beta-Co2P2O7: theory against experiment

Volume: measured: 11.36 Å³/atom (298 K, diffraction) | calculated: r2SCAN+U 10.83 Å³/atom; CHGNet 0.3.0 (machine-learned potential) 11.1 Å³/atom; r²SCAN 10.78 Å³/atom; GGA-PBEsol 10.61 Å³/atom; PET-OMat-S (machine-learned potential) 11.08 Å³/atom; HSE 10.89 Å³/atom; r2SCAN+rVV10 10.68 Å³/atom; HISS 10.76 Å³/atom; MACE-MPA-0 (machine-learned potential) 11.25 Å³/atom; optB88-vdW+U 10.93 Å³/atom; SCAN+rVV10 10.61 Å³/atom; r2SCAN+U+rVV10 10.72 Å³/atom; r2SCANh 10.74 Å³/atom